HfNi2Si2 in I4/mmm / r²SCAN+rVV10 / density of states within about 0.4 eV of the Fermi level 0.496 states/eV per atom
iron copper palladium nitride (FeCu2PdN) in #123 / GGA-PBE / density of states within about 0.4 eV of the Fermi level 0.531 states/eV per atom / spin polarisation near the Fermi level -69.15 % / largest spin moment on one atom 2.571 μB
zinc(II) selenide / SevenNet-0 (machine-learned potential) / volume 23.6 Å³ per atom [lab value: volume 22.55 Å³/atom (diffraction)]
RbPb2AsBr2 in #187, (11-20) surface plane, 4.3 Å film / r²SCAN+rVV10 / computed band gap 1.57 eV